CsCl-type TiOs, gold on the osmium site (Au_Os), 1-in-16 replacement by GGA-PBEsol → a-axis length 3.069 Å, avg. dopant–NN distance (8 neighbors) 2.704 Å, relative change in volume per atom 0.815 %
KTlAg₆Se₄ (Cm, monoclinic) by GGA-PBE → electron effective mass m* 0.24 m_0
NbW₃S₈ (Pmm2, orthorhombic), neutral sulfur vacancy (V_S) (site 2 of 4), 24-atom simulation cell by GFN1-xTB (tight binding) → density of states N(E) averaged over approximately EF ± 0.4 eV 0.192 states/eV per atom
ordered K₀.₂₅Na₀.₇₅Ta₀.₅Nb₀.₅O₃ (P4̄m2, tetragonal) by HSE06@PBE → calculated electronic band gap 3.72 eV
β-PbO, 2D sheet, 1 layer thick by rev-vdW-DF2 → calculated electronic band gap 2.64 eV; vs measured: bulk PbO (β-PbO massicot, orthorhombic, Pbcm): band gap = 2.7 eV
CaCu5-type LaNi5 (P6/mmm) by r²SCAN → magnetization M 0.30 μ_B/atom
TiCoNiSi₆ (P3m1, trigonal), ruthenium on the cobalt site (Ru_Co), 1-in-4 replacement by GGA-PBE → substitutional energy 0.79 eV
CsRb3Ba4I12 (Pm) by GGA-PBEsol → crystallographic density Dx 4.446 g/cm³, average distance from each atom to its closest neighbor 3.466 Å, a-axis length 9.087 Å, length of lattice vector b 5.161 Å, c-axis length 19.61 Å, conventional-cell β 90.53 degrees
Ti3In, (0001) film, about 7 Å thick, with Ga for the outermost In by GGA-PBE → magnetization M 0.54 μ_B/atom
SnSi4CGe4 (Imm2) by PET-OMAD-S (machine-learned potential) → formation energy per atom 0.22 eV/atom
HfSn₂GeO₈ (P2/m, monoclinic) by GGA-PBEsol → a-axis length 4.691 Å, length of lattice vector b 3.140 Å, c-axis length 9.403 Å, crystallographic density Dx 7.393 g/cm³, average distance from each atom to its closest neighbor 1.995 Å, conventional-cell β 90.47 degrees
TaWS₃Se (P3m1, trigonal), neutral sulfur vacancy (V_S) (site 1 of 3), pure-element reservoirs, 24-atom supercell by GGA-PBE (remark: doubtful: it includes the strain energy of another functional's geometry) → formation enthalpy 3.33 eV
K6BiSbS8 (Cm) by GGA-PBE → volume 30.9 Å³ per atom
Bi₃SbTe₆ (Pm, monoclinic), 2D sheet, N = 2 layers by PBEsol+D3(BJ) → EA 4.47 eV
(1 0 0) PtCu₂ surface (I4/mmm, tetragonal), d_slab = 6.9 Å by r²SCAN → surface formation energy 1.95 J m-2
MnFeNi₂ (P4/mmm, tetragonal) by GGA-PBEsol (remark: doubtful: it relaxed to a cell whose proportions differ from the given one's by over 8%) → density of states N(E) averaged over approximately EF ± 0.4 eV 1.191 states/eV per atom, spin polarisation in the vicinity of the Fermi level 18.52 %, maximum local spin moment 2.578 Bohr magnetons
ordered Sc₀.₅Al₀.₅N (C2/m, monoclinic), silicon on the aluminum site (Si_Al), in-plane biaxial strain of +1%, (001) orientation (pseudocubic {311}), 1-in-8 substitution by GGA-PBEsol → substitutional energy 1.78 eV
(1 0 0) Ge₃Si₂C surface (Imm2, orthorhombic), d_slab = 9.1 Å by PET-MAD-S 1.6 (machine-learned potential) → surface formation energy 1.22 J m-2
HfTa7C5 (R3m) by MACE-MPA-0 (machine-learned potential) → B0 257 GPa
Sr2SeS (P4/mmm), (110) surface, 12.4 Å film by PBE+D3(BJ) → calculated minimum direct band gap 2.411 eV
BiSbSeTe₂ (R3m, rhombohedral), 2D sheet, N = 2 layers by r2SCAN+rVV10 → calculated minimum direct band gap 0.583 eV
(1 0 0) TiPtSi₂ surface (Pmn2₁, orthorhombic), d_slab = 8.0 Å by LDA (remark: doubtful: it includes the strain energy of another functional's geometry) → surface formation energy 1.46 J m-2
GeSi2C2Sn (P3m1), neutral Sn vacancy, 24-atom cell, from the pure elements by GGA-PBEsol → formation enthalpy 3.90 eV
2H-WSe₂, bismuth on the tungsten site (Bi_W), 1-in-8 replacement by r2SCAN+rVV10 (remark: doubtful) → total magnetic moment per cell 0.286 Bohr magnetons, maximum local spin moment 0.062 Bohr magnetons
(112̄0) Ca₂N surface (R3̄m, rhombohedral), d_slab = 8.9 Å by PET-OMAD-S (machine-learned potential) → surface formation energy 0.77 J m-2
In (R3̄m, rhombohedral) by GGA-PBE → volume 27.6 Å³ per atom; vs measured: In (I4/mmm): volume = 25.49 Å³/atom (diffraction)
ordered CuAl₀.₅Ga₀.₅O₂ (P3̄m1, trigonal), neutral antisite gallium on the aluminum sublattice (Ga_Al), pure-element reservoirs, 32-atom supercell by MACE-MPA-0 (machine-learned potential) → formation enthalpy 3.02 eV
ordered Ga₀.₃₇₅Al₀.₆₂₅Sb₀.₂₅As₀.₇₅ (Cm, monoclinic) by r²SCAN → volume 24.3 Å³ per atom
Sc₃In₂GaN₆ (C2/m, monoclinic) by GGA-PBEsol → static k value 57.3
KO₄Br (I4₁/a, tetragonal) by GGA-PBEsol → a-axis length 5.524 Å, c-axis length 13.06 Å, crystallographic density Dx 3.050 g/cm³, average distance from each atom to its closest neighbor 1.850 Å
ordered Ge₀.₇Si₀.₃ (R3m, rhombohedral), neutral germanium vacancy (V_Ge) (site 7 of 7), Si-rich environment, 30 atoms per supercell by r2SCAN+rVV10 (remark: doubtful: it includes the strain energy of another functional's geometry) → formation enthalpy 3.24 eV
rock-salt ZrN (Fm3̄m, cubic) by rSCAN → density of states N(E) averaged over approximately EF ± 0.4 eV 0.314 states/eV per atom